Simulation summary

r2SCAN run on Ba4Zr3TiO12 (space group P4/mmm, tetragonal), at 2 GPa finished: effective mass of electrons = 0.77 m0
BEEF-vdW run on C6H2B2Cl2Se4 (space group P-1, triclinic) finished: effective mass of electrons = 1.22 m0
mBEEF run on TlICl6 (space group R-3m, rhombohedral) finished: effective mass of electrons = 0.74 m0
rVV10 run on C7H5P (space group Pc, monoclinic) finished: effective mass of electrons = 2.14 m0
r2SCAN run on Li2GeS3 (space group Imm2) finished: effective mass of electrons = 0.43 m0
r2SCAN run on InPO4 (space group P6222, hexagonal) finished: effective mass of electrons = 0.50 m0
PBEsol run on H3GaNF3 (space group Aem2, orthorhombic) finished: effective mass of electrons = 0.54 m0
revTPSS run on AgAs2BiSe6, 2D sheet finished: effective mass of electrons = 0.15 m0
LDA run on ZrMoWO8 (space group Cm, monoclinic), at 3 GPa (remark: doubtful) finished: effective mass of electrons = 1.52 m0
r2SCAN+D3(BJ) run on C14H18Ag2Cl4N2 (space group C2/m, monoclinic) (remark: doubtful) finished: effective mass of electrons = 1.43 m0
SCAN+rVV10 run on Sn4Se3Te, 2D sheet, +0.75% biaxial strain in its plane (remark: doubtful) finished: effective mass of electrons = 0.17 m0
PBEsol run on MgCdZn4Se6 (space group P3m1, trigonal) finished: effective mass of electrons = 0.09 m0
rev-vdW-DF2 run on 3R-MoSe2, +2% uniaxial strain along [0001], other dimensions held finished: effective mass of electrons = 0.61 m0; vs expt.: MoSe2 (P63/mmc): electron mass = 0.8 m_e (monolayer)
PBEsol run on Bi2O2Se (space group I4/mmm, tetragonal), -0.75% uniaxial strain along [100] (remark: doubtful: the result may have an error that comes from the set-up or the analysis) finished: effective mass of electrons = 0.16 m0; vs expt.: unstrained Bi2O2Se (I4/mmm): electron mass = 0.13 m_e (in the basal plane, Shubnikov-de Haas oscillations)
r2SCAN run on Ga2Al3N5 (space group Imm2), +4.5% shear strain between [001] and [100] finished: effective mass of electrons = 0.27 m0
r2SCAN run on Cs2SrTe2 (space group Ibam, orthorhombic) finished: effective mass of electrons = 0.31 m0
rVV10 run on C4H5BrClN3 (space group P-1) (remark: doubtful) finished: effective mass of electrons = 4.08 m0
r2SCAN run on Hg2Be3S4Se (space group I-4m2, tetragonal) finished: effective mass of electrons = 0.21 m0
HSE12s run on MgAg2HfSe4 (space group I-4) finished: effective mass of electrons = 0.44 m0
TASK run on Hf4SnS9Se (space group P3m1), at 8 GPa finished: effective mass of electrons = 0.50 m0
LDA run on NO2 (space group P-1, triclinic), at 1.5 GPa finished: effective mass of electrons = 2.06 m0
TASK run on InSbS (space group C2/m, monoclinic) finished: effective mass of electrons = 0.25 m0
HSE06+D3 run on C7H7ClN2S (space group P-1, triclinic), at 2 GPa (remark: doubtful) finished: effective mass of electrons = 3.72 m0
r2SCAN run on C16H10ZnN4O2 (space group P-1, triclinic), at 2 GPa (remark: doubtful) finished: effective mass of electrons = 5.61 m0
vdW-DF2 run on KAg2PCl6 (space group R3, rhombohedral), +1% biaxial strain in the (0001) plane finished: effective mass of electrons = 0.84 m0
HSE12s run on LiLa2AuO2S2 (space group P-4m2, tetragonal) finished: effective mass of electrons = 0.36 m0
rVV10 run on C14H16N2S6 (space group P-1), at 4 GPa (remark: doubtful: the cell isn't fully relaxed) finished: effective mass of electrons = 1.40 m0
PBEsol run on As5P, 2D sheet (remark: doubtful: the gap is so narrow that the bands may be inverted) finished: effective mass of electrons = 0.21 m0
r2SCAN+D4 run on InGaZnO4 (space group R3m, rhombohedral) finished: effective mass of electrons = 0.22 m0; vs expt.: InGaZnO4 (amorphous): electron mass = 0.34 m_e
r2SCAN run on TlAuCdS2 (space group P2/c) finished: effective mass of electrons = 0.41 m0
r2SCAN run on Y3BiO7 (space group Cmcm, orthorhombic) finished: effective mass of electrons = 0.65 m0
r2SCAN run on Cs4Pd2Te3Se (space group Cmc21, orthorhombic), Cm order with 50% unlike pairs finished: effective mass of electrons = 0.72 m0